crystal	symmetry	system	theory	theoretical band gap [eV]	experiment
Pb1 Si1 Sn2	#187	-2% uniaxial strain along [0001]	HSE	0.00	-
B2 Fe1 Mn3	#42	-	HISS	0.00	-
As2 Ga5 N2 P1	#160	on the lattice of Al5N2PAs2	HSEsol	0.00	-
NaLiH4O2BrI	Pm	at 8 GPa	GGA-PBEsol	4.17	-
Mo3 W2	#166	-	LDA (VWN)	0.00	-
Al2 Ga3 Sb5	#44	-	DD-RSH-CAM	1.22	Al0.4Ga0.6Sb (alloy, F-43m): band gap 1.16 eV (300 K, cast ingot, p-type 8.6e17 to 2.8e18 cm-3, optical)
MgHgPb2As3P	P1	-	r²SCAN	0.00	-
CrB-type nickel monoboride	-	-	HSE03	0.00	band gap 0 eV (metallic, no gap)
Sb1 Sr1 Zn1	#194	-	r²SCAN	0.00	-
Ge2 Te3	#166	-	rVV10	0.00	-
Au2 Ge2 Ti1 Y1	#156	-	HSE	0.00	-
yttrium oxyfluoride	#14	-	DD-RSH-CAM+SOC	8.68	YOF (R-3m): band gap 7.2 eV (powder)
In4GaSb5	Imm2	-	HSE	0.28	Ga0.2In0.8Sb (alloy, F-43m): band gap 0.23 eV (polycrystal, 300 K, electrical and optical)
Au2 Sb1 Te1	#187	-	HSE	0.00	-
Ba1 Ca1 Hf2 O6	#44	on the lattice of SrCaHf2O6	HSE	5.76	-
Ge1 Se5 Sn4	#79	-	SOGGA11	0.29	-